rhombohedral scandium aluminate [R-3c]
functional: DFT (LDA)
me*: 2.19 mₑ

orthorhombic MgHg2Se2Te [Imm2]
functional: DFT-r2SCAN
mass density: 6.442 g/cm3
mean nearest-neighbour (NN) spacing: 2.644 Å
a-axis lattice constant: 4.446 Å
cell parameter along the b axis: 13.23 Å
unit-cell edge length c: 6.234 Å
mean distance d_avg of the 4 nearest atoms from the Hg site: 2.726 Å

Cu2MnSbS4 [I-42m]
functional: DFT (LDA)
net magnetization: 0.51 μB/atom

rhombohedral rubidium iridium sulfide RbIrS2 [R-3m]
functional: DFT (LDA)
me*: 0.34 mₑ

In3Ga2Bi5 [R3m], on the lattice of In3Ga2Sb5
functional: PET-OMAD-S (machine-learned potential)
remark: without LO-TO splitting
highest optical phonon frequency at Γ: 191 cm^-1

Li2TlGaTe4 [I-4]
functional: DFT (LDA)
hole eff. mass (directional harmonic avg.): 0.369 mₑ

orthorhombic titanium vanadium silicide Ti2VSi3 [Amm2]
functional: DFT-r2SCAN
a-axis lattice constant: 3.562 Å
cell parameter along the b axis: 3.744 Å
unit-cell edge length c: 12.46 Å
mass density: 4.614 g/cm3
mean nearest-neighbour (NN) spacing: 2.589 Å
smallest first-neighbour distance of titanium: 2.584 Å

CsI [P63/mmc]
functional: DFT-HSE06
computed Eg^dir: 4.590 eV
observed: CsI (Pm-3m): band gap = 6.2 eV

monoclinic cesium silver oxide CsAgO2 [C2/c]
functional: AM05
remark: doubtful
me*: 2.19 mₑ

rhombohedral YC3O6H3 [R3m]
functional: DFT-PBEsol
static dielectric constant: 7.5

tetragonal iron copper sulfide FeCu4S4 [I-42m]
functional: HISS
volume: 17.1 Å^3/atom

triclinic bismuth oxide Bi4O7 [P-1], -1.5% equibiaxial strain in (100)
functional: DFT-PBEsol
E_strained − E_unstrained: 4.039 meV atom⁻¹
average in-plane stress (σxx + σyy)/2 (tensile > 0): -2.881 GPa

CrB-type vanadium monoboride, uniaxial [010] strain of -2.4%
functional: DFT-HSE06
computed bandgap: 0.00 eV
observed: unstrained VB (Cmcm): band gap = 0 eV (metallic, no gap)

trigonal calcium magnesium arsenide CaMg5As4 [P-3m1], -3% equibiaxial strain in (10-10)
functional: HSE12
remark: without LO-TO splitting
highest optical phonon frequency at Γ: 306 cm^-1

orthorhombic intermetallic TaIrNi [Imm2]
functional: DFT-PBEsol
bulk elastic modulus: 273 GPa

orthorhombic magnesium tin arsenide MgSnAs2 [Pna21], in the MgGeAs2 lattice
functional: DFT-r2SCAN
remark: without LO-TO splitting
highest optical phonon frequency at Γ: 345 cm^-1

tetragonal lithium cadmium aluminum selenide LiCd2AlSe4 [I-4]
functional: DFT-r2SCAN
min. optical phonon freq. at Γ (imag. as negative): 52.38 cm^-1
one-third of the trace of the high-frequency dielectric tensor: 5.421
long-wavelength index of refraction (isotropic average): 2.328
birefringence (ne − no): -0.035

monoclinic Zr2SSe2Te [Pm], uniaxial [001] strain of +2.4%
functional: rVV10
DOS near EF (about ±0.2 eV): 0.128 states/eV per atom
E_strained − E_unstrained: 4.235 meV atom⁻¹
axial stress under uniaxial loading (tensile positive): 2.061 GPa

VTiCN [R3m], at 5 GPa
functional: PBEsol+DMFT
long-time d-shell moment in the paramagnet (maximum over sites): 0.181 μB
largest instantaneous d-shell moment m_inst: 1.750 μB
m*/m_band: 1.249

tetragonal aluminum nitride [P42/mnm], uniaxial [110] strain of -1.5%
functional: SCAN
volume: 10.7 Å^3/atom
observed: unstrained AlN (P63mc): volume = 10.43 Å³/atom (diffraction)

trigonal gallium aluminum arsenide Ga2AlAs3 [P-3m1]
functional: DFT-PBEsol
ΔEf: -0.11 eV per atom

tetragonal SrLa2O2F4 [I4/mmm]
functional: r²SCAN+D3(BJ)
ΔEf: -4.11 eV per atom

rhombohedral Mg3Hg2SSe4 [R3m]
functional: DFT-r2SCAN
mass density: 5.088 g/cm3
mean nearest-neighbour (NN) spacing: 2.568 Å
a-axis lattice constant: 4.235 Å
unit-cell edge length c: 51.82 Å
mean distance d_avg of the 4 nearest atoms from the Mg site: 2.558 Å

BaTiIrGa [F-43m]
functional: DFT-r2SCAN
volume: 19.5 Å^3/atom